Crystal	Space group	System	Theory	Result	lab value
WSe2	P-6m2, no. 187	at a pressure of 0.5 GPa	rev-vdW-DF2	mh* (harmonic average over directions) 0.974 m0	WSe2 (monolayer, P63/mmc): hole mass = 0.45 m_e (monolayer, temperature dependence of Shubnikov-de Haas oscillation amplitude)
MgSc2SiO6	R-3	-	HSE06	lattice parameter a 5.190 Å; lattice constant c 12.69 Å; density ρ 4.012 g/cm^3; ⟨dNN⟩ 1.871 Å	-
IrPtGeSi	Pm, no. 6	(010) in-plane biaxial strain of -0.75%	r2SCAN	D(E) averaged from about 0.2 eV below to about 0.2 eV above EF 0.135 states/eV per atom; elastic strain energy 1.931 meV per atom; half-trace of the in-plane stress tensor (compression negative) -2.655 GPa	-
Ti3Ru2Fe	P4/mmm	at 6 GPa	PBEsol	D(E) averaged from about 0.2 eV below to about 0.2 eV above EF 0.323 states/eV per atom	-